DFT results

hybrid DFT (HSE06) gives Cu3ScSe3 in #148 a cell volume per atom of 18.8 Å³ per atom.
DFT-PBE predicts that Sr5Ag6Te2 in #166 has a cell volume per atom of 30.7 Å³ per atom.
DFT (r2SCAN) predicts that BeS2 in #205 has a cell volume per atom of 14.2 Å³ per atom.
DFT-PBEsol predicts that ThHgPb in #129 has a cell volume per atom of 28.0 Å³ per atom.
r2SCAN+rVV10 predicts that Sr3PtZn2Ge3 in #187 has a cell volume per atom of 24.2 Å³ per atom.
DFT (r2SCAN) predicts that tetragonal spinel zinc orthogermanate has a cell volume per atom of 10.4 Å³ per atom. Measurements on Zn2GeO4 (R-3) find a volume of 13.41 Å³/atom (diffraction).
DFT (r2SCAN) gives Ba4Sb2O in P4/nmm a cell volume per atom of 36.6 Å³ per atom. As measured, Ba4Sb2O (I4/mmm) has a volume of 33.55 Å³/atom (diffraction).
vdW-DF-cx gives TlF (thallium monofluoride) in #57 a cell volume per atom of 21.0 Å³ per atom. In the lab, TlF (Pbcm) shows a volume of 21.68 Å³/atom (diffraction).
r2SCAN+U gives O3-NaVO2 a cell volume per atom of 10.4 Å³ per atom.
DFT (r2SCAN) predicts that Lu3NiZn3Ge2 in P-62m has a cell volume per atom of 17.8 Å³ per atom.
r2SCAN+rVV10 gives AgPO3 (silver(I) metaphosphate) in #14 a cell volume per atom of 12.9 Å³ per atom. As measured, it has a volume of 13.11 Å³/atom (diffraction).
DFT (r2SCAN) gives YSn3As4 in #221 a cell volume per atom of 24.3 Å³ per atom.
vdW-DF-cx predicts that laitakarite (Bi4Se3) in #166 has a cell volume per atom of 29.8 Å³ per atom. Experimentally, it has a volume of 30.08 Å³/atom (diffraction).
DFT (r2SCAN) gives CdPb3 in #221 a cell volume per atom of 29.2 Å³ per atom.
rev-vdW-DF2 gives KP4O6Cl in #191 a cell volume per atom of 15.3 Å³ per atom.
DFT (r2SCAN) gives fergusonite LuNbO4 in C2/c a cell volume per atom of 11.9 Å³ per atom.
DFT-PBEsol gives Rb2AgRhBr6 in #164 a cell volume per atom of 31.2 Å³ per atom.
DFT (r2SCAN) predicts that cubic K2LiAlF6 in #225 has a cell volume per atom of 11.9 Å³ per atom. When it is measured, the volume is 12.06 Å³/atom (diffraction).
r2SCAN+rVV10 gives MoTeO5 in #4 a cell volume per atom of 14.9 Å³ per atom.
DFT (r2SCAN) predicts that K(NO2)(SO4) in #143 has a cell volume per atom of 13.4 Å³ per atom.
DFT (r2SCAN) gives Lu2YCu in #123 a cell volume per atom of 25.3 Å³ per atom.
hybrid DFT (HSE06) gives double perovskite Ba2MgTeO6 a cell volume per atom of 13.4 Å³ per atom.
DFT (r2SCAN) predicts that PtGaGe in #216 has a cell volume per atom of 17.7 Å³ per atom.
DFT (r2SCAN) gives NiSi (nickel monosilicide) in #189 a cell volume per atom of 12.6 Å³ per atom. In the lab, NiSi (Pnma) shows a volume of 12.09 Å³/atom (diffraction).